Computed values

DFT-LDA run on Mn6CuZnN2 (manganese copper zinc nitride) [P4/mmm] (remark: doubtful) finished: magnetic moment per atom = 0.60 Bohr magnetons per atom
PBE+U run on K3Na3NiO4 (potassium sodium nickel oxide) [P63mc] finished: magnetic moment per atom = 0.18 Bohr magnetons per atom
PBE+U run on AgCu3V4O12 (silver copper vanadium oxide) [Immm] finished: magnetic moment per atom = 0.00 Bohr magnetons per atom
GGA-PBEsol run on CrGeO3 [R-3] (remark: doubtful: it relaxed to a cell whose proportions differ from the given one's by over 8%) finished: magnetic moment per atom = 0.00 Bohr magnetons per atom
GGA-PBE run on Mn2CoNi [Pmmm] finished: magnetic moment per atom = 0.02 Bohr magnetons per atom
SCAN run on intermetallic CoPd [Pmm2], spins alternating (010) planes finished: magnetic moment per atom = 0.04 Bohr magnetons per atom; vs lab value: CoPd (alloy, Fm-3m): saturation moment per atom 1.165 μB (magnetic induction)
GGA-PBE run on Co5Cu3 [P-6m2], +2.4% biaxial strain in the (0001) plane finished: magnetic moment per atom = 1.06 Bohr magnetons per atom
r²SCAN run on ScMn4O8 [P63mc] finished: magnetic moment per atom = 1.15 Bohr magnetons per atom
PW91 run on cubic perovskite FeLaO3, at 2.5 GPa (remark: doubtful) finished: magnetic moment per atom = 0.59 Bohr magnetons per atom; vs lab value: FeLaO3 (orthorhombic perovskite, Pnma) at ambient pressure: saturation moment per atom 0.0088 μB (single crystal, in a saturating field, weak ferromagnetic moment of canted antiferromagnet, bulk)
optB88-vdW run on SrVBi2 [I4/mmm] finished: magnetic moment per atom = 0.73 Bohr magnetons per atom
PBE+U run on MgMn5O8 [C2] finished: magnetic moment per atom = 0.36 Bohr magnetons per atom
GGA-PBEsol run on Fe2OS [R-3m] (remark: not the ground state) finished: magnetic moment per atom = 1.59 Bohr magnetons per atom
GGA-PBEsol run on Li2MnFeO4 (lithium manganese iron oxide) [P2], +1.5% uniaxial strain along [010], other dimensions held finished: magnetic moment per atom = 0.00 Bohr magnetons per atom
GGA-PBEsol run on intermetallic MnCoPt4Al2 [R-3m] finished: magnetic moment per atom = 0.73 Bohr magnetons per atom
r²SCAN run on rhombohedral CrCl3 finished: magnetic moment per atom = 0.75 Bohr magnetons per atom; vs lab value: saturation moment per atom 0.72 μB (in a saturating field, magnetometry)
LDA+U run on Mn2P2S3Se3 [Cm], -0.5% biaxial strain in the (001) plane finished: magnetic moment per atom = 0.00 Bohr magnetons per atom
GGA-PBEsol run on AgVTe2 (silver vanadium telluride) [R-3m] (remark: not the ground state) finished: magnetic moment per atom = 0.52 Bohr magnetons per atom
r²SCAN run on CrMnO4 (chromium manganese oxide) [Cmcm] finished: magnetic moment per atom = 0.83 Bohr magnetons per atom; vs lab value: Mn0.5Cr0.5O2 (alloy, orthorhombically distorted rutile, CaCl2 type, Pnnm): saturation moment per atom 0.107 μB
r²SCAN run on Cs4K2Ni2O5 [C2/m] finished: magnetic moment per atom = 0.00 Bohr magnetons per atom
GGA-PBE run on intermetallic CoAg [P-6m2], spins ferromagnetic finished: magnetic moment per atom = 0.88 Bohr magnetons per atom
PBE+U run on Ni2Ga6B4O17 [Cm] finished: magnetic moment per atom = 0.14 Bohr magnetons per atom
DFT-LDA run on Fe4HgPb [P-6m2], on the lattice of Ru4HgPb (remark: doubtful) finished: magnetic moment per atom = 1.75 Bohr magnetons per atom
r²SCAN run on hcp Co [P63/mmc], at 6 GPa finished: magnetic moment per atom = 1.70 Bohr magnetons per atom; vs lab value: Co (P63/mmc) at ambient pressure: saturation moment per atom 1.72 μB (bulk)
GGA-PBE run on MgNiCl4 (magnesium nickel chloride), 2D form finished: magnetic moment per atom = 0.33 Bohr magnetons per atom
LDA (VWN) run on NiPd [R-3m] finished: magnetic moment per atom = 0.50 Bohr magnetons per atom
GGA-PBEsol run on Fe2AlO4 spinel [Fd-3m], +1.5% biaxial strain in the (111) plane finished: magnetic moment per atom = 1.29 Bohr magnetons per atom
GGA-PBEsol run on intermetallic WCo3PtNi3 [P-4m2], +1% uniaxial strain along [110] finished: magnetic moment per atom = 0.40 Bohr magnetons per atom
DFT-LDA run on Co6TiGe3Si3 [P-6m2], at 6 GPa finished: magnetic moment per atom = 0.00 Bohr magnetons per atom
GGA-PBE run on BaCaVO4 [I4mm], -3% biaxial strain in the (100) plane finished: magnetic moment per atom = 0.12 Bohr magnetons per atom
rSCAN run on intermetallic MnFe2Ni3 [P4/mmm], -0.5% biaxial strain in the (001) plane finished: magnetic moment per atom = 1.80 Bohr magnetons per atom
DFT-LDA run on Ca2Ti2MnO8 (calcium titanium manganese oxide) [C2/m] finished: magnetic moment per atom = 0.23 Bohr magnetons per atom
RPBE run on MnSiN2 [Pna21] finished: magnetic moment per atom = 0.00 Bohr magnetons per atom